DFT results

DFT (LDA) gives tetragonal FeCo₄Sn₅ intermetallic (P4/mmm, tetragonal) (remark: doubtful: it includes the strain energy of another functional's geometry) a formation energy of 0.20 eV/atom.
DFT-r2SCAN predicts that trigonal ordered Cd₀.₁₂₅Hg₀.₈₇₅S₀.₆₂₅Se₀.₃₇₅ (P3m1, trigonal) (remark: doubtful) has a formation energy of -0.28 eV/atom.
HSE06+D3(BJ) predicts that monoclinic C₆Cl₂S₄Sb₂ (P2₁/c, monoclinic) (remark: doubtful: it includes the strain energy of another functional's geometry) has a formation energy of 0.17 eV/atom.
PET-OMAD-S (machine-learned potential) gives tetragonal yttrium tin nitride YSn₂N₃ (I4/mmm, tetragonal) a bulk modulus of 137 GPa.
SevenNet-l3i5+D3(BJ) (machine-learned potential) predicts that C12H8O4S4 (C2221) (+1.2% biaxial strain in the (001) plane) has an energy relative to the unstrained cell of 0.475 meV/atom and a mean in-plane stress, positive in tension of 0.538 GPa.
mBJ gives orthorhombic copper cadmium gallium telluride CuCd₂GaTe₄ (Pmn2₁, orthorhombic) a hole mass (harmonic mean over directions) of 0.364 m_e.
DFT-PBEsol gives Pu4As3P (Pm-3m) a lattice constant a of 5.718 Å, a density of 10.94 g/cm³, a mean distance to the nearest neighbour of 2.859 Å, a shortest distance from As to its first shell of neighbours of 2.859 Å and a longest distance from As to its first shell of neighbours of 2.859 Å.
DFT-HSE06 predicts that L12 Rh₃V (+1.6% biaxial strain in the (001) plane, other dimensions held) has a mean Fermi velocity of 7.212 10⁵ m/s.
rigid-ion Morse (force field) gives rhombohedral magnesium aluminum oxide Mg₃Al₂O₆ (R3m, rhombohedral) a bulk modulus of 172 GPa.
DFT-PBEsol predicts that tetragonal strontium ruthenium tin oxide Sr₂RuSnO₆ (P4/mmm, tetragonal) has a formation energy of -2.07 eV/atom.
PBE0-1/3 gives monoclinic Ag₃AuK₄S₈Zr₂ (C2, monoclinic) a calculated smallest direct gap of 3.890 eV.
MS-B86bl gives MoFe3 (Pm-3m) a volume of 11.6 Å³/atom.
Experimentally, In2O3 (cubic, Ia-3) has an electron mass of 0.3 m_e. MS2 predicts that monoclinic indium oxide (In₂O₃) (C2/m, monoclinic) has a mean electron effective mass of 0.13 m_e.
MACE-MPA-0 (machine-learned potential) predicts that orthorhombic AsBi₃Ca₈O₂ (Amm2, orthorhombic) has a formation energy of -1.59 eV/atom.
DFT-r2SCAN predicts that orthorhombic Ca₄ZnCu₅Al₂ intermetallic (Amm2, orthorhombic) has a volume of 18.3 Å³/atom.
DFT-HSE06 predicts that Lu2Ru2O7 (Fd-3m) has a net magnetic moment of 0.36 μB/atom.
DFT-r2SCAN predicts that orthorhombic FePtNi₄ intermetallic (Cmmm, orthorhombic) (+3% biaxial strain in the (100) plane) has a volume of 12.0 Å³/atom.
In experiments on LaFeO3 (orthorhombic perovskite, Pnma), the ordered moment is 4.6 μB (for Fe). HSEsol gives rhombohedral lanthanum ferrite (LaFeO₃) (R3̄c, rhombohedral) (spins up-down-up-down) a largest spin moment on one atom of 3.864 μB.
DFT-HSE06 gives orthorhombic ordered Rb₀.₅K₀.₅CO (Cmcm, orthorhombic) (+1.5% uniaxial strain along [010]) (remark: doubtful) a hole mass (harmonic mean over directions) of 2.767 m_e.
DFT-PBEsol gives Cr3Ir7 (C2/m) a formation energy of -0.18 eV/atom.
DFT-PBEsol predicts that monoclinic magnesium lead zinc selenide Mg₂PbZnSe₄ (Pm, monoclinic) has a formation energy of -0.79 eV/atom.
HSE12s predicts that orthorhombic Ta₃Mo₅ intermetallic (Imm2, orthorhombic) has a volume of 16.2 Å³/atom.
DFT (LDA) predicts that tetragonal hafnium gallium germanide Hf₆Ga₂Ge (P4/mmm, tetragonal) (remark: doubtful: it includes the strain energy of another functional's geometry) has a formation energy of 0.13 eV/atom.
DFT-PBEsol predicts that tetragonal AuPdSn₄ intermetallic (I4̄m2, tetragonal) has a formation energy of -0.18 eV/atom.